Simulation summary

Formula & Space group & System & Theory & Remark & Result \\
\hline
1T-zirconium(IV) telluride & P-3m1 & scheme: MBD-FI, parts: layers & HSE06+MBD-FI (on r2SCAN+rVV10's structures) & - & HSE06+MBD-FI exfoliation energy 22.71 meV Å⁻² \\
OsBe4Cd3Sn8P16 & I-4 & - & r²SCAN & - & G 31 GPa; E-modulus 81 GPa \\
SrBe2N2 & I4/mcm & neutral N vacancy & r²SCAN & unsure & change in net magnetic moment per vacancy 0.00 μ_B \\
MgB9N & R-3m & C(i) center & r²SCAN & - & E_bind (single C interstitial) -3.50 eV; ΔV_rel(C_i) 8.6 Å^3; total magnetic moment of the cell with one extra C atom relative to the pristine cell 0.00 μ_B \\
Sc3Zr2In3 & P63/mcm & - & r²SCAN & - & atomic volume 23.8 Å³/atom \\
Mg3Au & P-3c1 & (10-10) facet & the study of adsorption in HSE06 (starting from r2SCAN's structures) & - & H adsorption energy (HSE06) -0.199 eV; energy of adsorption of CO from the Heyd–Scuseria–Ernzerhof (HSE06) functional -0.22 eV; HSE06 adsorption energy of H relative to that of CO 0.02 eV \\
Hg16Cd15TcO16Se16 & P1 & - & r²SCAN & - & B_0 53 GPa \\
LuCuO3 & Pnma & pH: 7 & a Pourbaix diagram (r2SCAN+U, with tabulated energies of ions and oxides) & - & aqueous decomposition free energy ΔG_pbx at 1.23 V and pH 7 0.16 eV atom⁻¹; mole fraction of constituent elements other than O and H leached or evolved as gas at 1.23 V, pH 7 50 %; volume of oxygen-bearing solid decomposition products relative to the original volume at 1.23 V and pH 7 0.4 \\
Ba3Te4O11 & P-1 & - & HSE06 & - & total magnetic moment per atom 0.00 μB/atom \\
wurtzite-derived Zn3WN4 & - & - & LDA & - & G 66 GPa; E-modulus 176 GPa \\
CuIn2PSe2 & I-4m2 & - & r²SCAN & - & calculated band-gap energy 0.10 eV \\
PbLaO & P4/nmm & - & r²SCAN & - & formation energy per atom -2.35 eV atom⁻¹ \\
HfTi2N3 & Immm & - & r²SCAN & - & B_0 280 GPa \\
Ti2Sn & P6_3/mmc & - & GGA-PBEsol & - & total magnetic moment per atom 0.00 μB/atom \\
HgCd2S3 & Cc & (010) facet & HSE06, as a correction to r2SCAN+rVV10 & - & IP (HSE06, most stable facet) 6.53 eV; E_vac − E_C (HSE06) 4.96 eV \\
ordered Sc1.5Al0.5N & P6_3/mmc & - & r²SCAN & - & atomic volume 14.5 Å³/atom \\
Sc15C19 & P4/mnc & - & r²SCAN & - & formation energy per atom -0.56 eV atom⁻¹ \\
La5Ge3N & I4/mcm & - & r2SCAN+rVV10 & - & atomic volume 27.2 Å³/atom \\
CaPtAl6 & P4/mmm & (001) facet & r²SCAN & - & workfunction 3.42 eV \\
TiVC & I-42d & Ni(i) center & r²SCAN & - & E_bind (single Ni interstitial) -1.04 eV; ΔV_rel(Ni_i) 7.4 Å^3; total magnetic moment of the cell with one extra Ni atom relative to the pristine cell 0.00 μ_B \\
SmMgPt & P-62m & - & RPBE & - & DFT-RPBE adsorption energy E_ads of H -0.66 eV; H adsorption energy minus NH2 adsorption energy (RPBE) 0.50 eV \\
Cd2SnSiP4 & I-4 & Ni(Sn) center & the study of a defect (r2SCAN, against HSE06's band edges) & - & defect formation energy at mid-gap under the most favorable growth conditions 1.85 eV; E_form (lowest-energy defect site, midgap E_F, growth conditions favouring the defect) 1.85 eV \\
ScSi2 (scandium disilicide) & I4_1/amd & (107) facet & r²SCAN & - & surface energy per unit area 0.55 J m⁻² \\
PbSi26C27 & F-43m & (110) facet & r²SCAN & - & ionization energy 5.61 eV \\
orthorhombic lithium copper vanadate & - & - & r²SCAN & - & B_0 103 GPa \\
TaWN & P4/nmm & (001) facet & r²SCAN & - & surface energy per unit area 1.48 J m⁻² \\
HfZrIr & Pnma & (010) surface & r²SCAN & - & r2SCAN E_ads(H2O, molecular) -1.08 eV \\
SrCa26O27 & Fm-3m & - & r2SCAN0 & - & atomic volume 13.8 Å³/atom \\
Ti5GeSi2 & Cmcm & (001) facet, slab: large & r²SCAN & - & E_ads(F) from r2SCAN -2.746 eV \\
YZrB4 & Pmmm & - & r²SCAN & - & G 194 GPa; E-modulus 440 GPa \\
AgAlP2S6 & C2 & - & HSE06 & - & calculated E_g^dir 3.18 eV \\
Tb2PtAl4Si2 & I4/mmm & - & r²SCAN & 4f moments left out & total magnetic moment per atom 0.00 μB/atom \\